Simulation summary

| formula | system | method | longitudinal speed of sound in a polycrystal [km/s] | transverse speed of sound in a polycrystal [km/s] | elastic Debye temperature [K] | expt. |
|---|---|---|---|---|---|---|
| periclase (MgO) | under +4.5% shear between [110] and [001] | DFT-PBEsol | 9.514 | 5.899 | 918.6 | unstrained MgO (Fm-3m): longitudinal speed of sound = 9.65 km/s (295 K, Voigt-Reuss-Hill average of measured elastic constants), transverse speed of sound = 6.05 km/s (Voigt-Reuss-Hill average of measured elastic constants); unstrained MgO (periclase, Fm-3m): Debye temperature = 936 K (298 K, from elastic constants, from room-temperature elastic moduli) |